First-principles data

With DFT (r2SCAN), we obtain for chernovite-(Y) (YAsO4) a magnetic moment of 0.00 μB/atom. Calculations on AgSbTe (space group #62) with r²SCANh yield a formation energy from the elements of -0.09 eV/atom. Calculations on Sr3NiNb2O9 (space group P-3m1) with DFT (r2SCAN) yield a G of 87 GPa and an elastic modulus of 220 GPa. In the lab, CrN (Fm-3m) shows a volume of 8.92 Å³/atom (diffraction). With DFT (r2SCAN), we obtain for rock-salt CrN (space group #225) an average volume per atom of 8.9 Å³ per atom. With DFT (r2SCAN), we obtain for Zr2Ni17 (space group #194) a magnetic moment of 0.39 μB/atom. With HSE06+D3, we obtain for As4S3 (space group #62) a computed E_gap of 2.50 eV. With DFT (r2SCAN), we obtain for a (11-20)-oriented Ag6MnF12 surface (space group #148) a work function φ of 6.34 eV. Calculations on Ba4Mg(CN2)4F2 (space group #14) with DFT (r2SCAN) yield a computed E_gap of 4.18 eV. Experimentally, PtIn2 (Fm-3m) has a volume of 21.48 Å³/atom (diffraction). Calculations on fluorite-type PtIn2 (compare: mixture) with RPBE yield a volume V from the Hammer–Hansen–Nørskov functional (RPBE) of 23.28 Å³ per atom and an energy of formation E_f at the RPBE level of -0.465 eV/atom. Calculations on elpasolite Cs2KInF6 (space group Fm-3m) with hybrid DFT (HSE06) yield a computed smallest direct gap of 8.03 eV. Calculations on Li2Cu2ZrSe4 (space group #121) with hybrid DFT (HSE06) yield a computed smallest direct gap of 3.17 eV and a bandgap calculated with spin–orbit coupling (SOC) of 2.94 eV. Calculations on K3SbS4 (space group #217) with AFQMC on cohesion (with the RPA's size correction) yield a cohesive energy from auxiliary-field quantum Monte Carlo of 3.25 eV/atom and a relative correlation contribution to the cohesive energy of 42 %. In the lab, ZnO (P63mc) shows a bulk modulus of 139.4 GPa (zincite, polycrystal, 298 K, adiabatic, 99% dense, ultrasonic interferometry). With r²SCAN+rVV10, we obtain for ZnO a bulk modulus B_0 of 154 GPa. With r²SCAN, from the elastic constants, we obtain for AgBi5S8 (space group #12) a longitudinal elastic wave velocity of the polycrystalline aggregate of 3.17 km s⁻¹, a polycrystalline shear wave velocity v_s of 1.67 km s⁻¹ and an elastic Debye temperature of 184 K. With DFT (r2SCAN), we obtain for BaAg3Al2 (space group #191) an average volume per atom of 21.9 Å³ per atom. Calculations on orthorhombic LaYO3 with r²SCAN+U yield a G of 65 GPa and an elastic modulus of 170 GPa.